First-principles data

Formula	Space group	Case	lab value	Theory	Remark	Magnetic moment [μB/atom]
alpha-O	-	starting from the C2/c structure	-	DFT-LDA	-	1.0
trigonal SrIrRhO6	P-31c	-	-	TASK	-	0.2
cubic InFeIr2	Fm-3m	in the unit cell of MgFeIr2	-	DFT (PBEsol)	-	1.1
TiCo	P4/mmm	on the lattice of TiIr	-	r2SCAN-L	-	0.5
Mn2CoSi	F-43m	on the lattice of Mn2CoZn	-	r2SCAN meta-GGA	-	2.2
rhombohedral NiCo4Ge2	R-3m	(0001) biaxial strain, ε = -0.75%	-	r2SCAN meta-GGA	-	0.4
Hg4MnSe4Te	I-4	-	-	DFT (PBEsol)	-	0.5
tetragonal LaCoNb2O7Br	P4/mmm	(001) biaxial strain, ε = +1.5%	-	LAK	-	0.2
cubic CoNi5O8	F-43m	(111) biaxial strain, ε = -2%	-	r2SCAN meta-GGA	doubtful: the cells may be in different spin or electronic states, so their differences needn't come from the stated change	0.6
Sr3Fe2O4F2	I4/mmm	-	-	r2SCAN+rVV10	-	0.7
hexagonal TiFe6Ge4Si2	P6/mmm	-	-	HSE12s	-	0.0
PbSb2O6-type MnSb2O6	-	-	saturation moment per atom 0.5444 μB (powder, in a saturating field, 2.4 K, pulsed-field magnetisation up to 25 T)	r2SCAN+SOC	-	0.6
rhombohedral CoIn2TiO6	R3	(0001) biaxial strain, ε = +1.5%	-	HSE06 hybrid DFT	-	0.3
D019 Fe3Ga	-	(0001) biaxial strain, ε = +1.5%	-	r2SCAN meta-GGA	-	1.8
rhombohedral Cu4Co8Sn3Si	R-3m	under 4 GPa	-	vdW-DF2	-	0.0
trigonal LiSmPd2P2	P-3m1	-	-	r2SCAN+SOC	-	0.9
tetragonal Co4Ni4N	I4/mmm	under uniaxial strain of +2.4% in the [001] direction	-	rev-vdW-DF2	-	0.8
orthorhombic CoAgPtNiAl4	Pmmm	-	-	DFT (PBEsol)	-	0.0
La2Rh4NiAs3	P-4m2	-	-	HSE06 hybrid DFT	-	0.1
tetragonal U2OsC2	I4/mmm	(001) biaxial strain, ε = +3.6%	-	r2SCAN meta-GGA	-	0.4
AmSb	R-3m	-	-	PBEsol+SOC	-	0.0
orthorhombic MnSb	Cmcm	-	MnSb (P63/mmc): net moment 1.8 μB/atom	DFT (PBEsol)	-	1.4
tetragonal Ru2Co2Ag	I4mm	in the unit cell of Ru2Co2Cu	-	MGGAC	-	0.8
trigonal Fe2Ni	P-3m1	-	-	DFT (PBEsol)	-	1.9
triclinic Fe3As2O8	P-1	(001) biaxial strain, ε = -2%	-	DFT (PBEsol)	-	0.9
tetragonal CoNi4Fe3	I4/mmm	-	-	rev-vdW-DF2	doubtful	1.5
cubic HfMnIrRh	F-43m	-	-	PBEsol+SOC	-	1.2
orthorhombic Eu2CuAu3Sn4	C222	-	-	r2SCAN meta-GGA	-	1.4
rhombohedral ZrTaCr2C4	R-3m	-	-	r2SCAN meta-GGA	-	0.5
tetragonal FeCo5Ga2	I4/mmm	-	-	WC	-	1.1
tetragonal AgLiMnAsTe4	I-4	-	-	DFT-LDA	-	0.5
tetragonal Y3Fe2Au	P4/mmm	in the unit cell of Y3Ru2Au	-	DFT-LDA	-	0.4